First-principles data

| formula | space group | case | observed | theory | remark | result |
|---|---|---|---|---|---|---|
| WMoS4 | - | two-dimensional structure, +2.25% biaxial strain in its plane | - | GFN1-xTB (tight binding) | - | theoretical smallest direct gap 1.462 eV |
| high quartz (silicon(IV) oxide) | - | +1% uniaxial strain along [0001], other dimensions held | unstrained SiO2 (rutile (stishovite), P42/mnm): highest zone-centre phonon = 967 cm⁻¹ (Raman scattering) | CHGNet 0.3.0 (machine-learned potential) | without LO-TO splitting | top optical phonon 1128 cm-1 |
| NbMoS4 | No. 187 | +4.5% biaxial strain in the (0001) plane, other dimensions held | - | GFN1-xTB (tight binding) | - | density of states within about 0.2 eV of the Fermi level 0.799 states/eV per atom; energy relative to the unstrained cell 34.49 meV/atom; mean in-plane stress, positive in tension 6.523 GPa |
| HfZrSe4 | No. 115 | at 3 GPa | - | WC | - | volume 23 Å³/atom |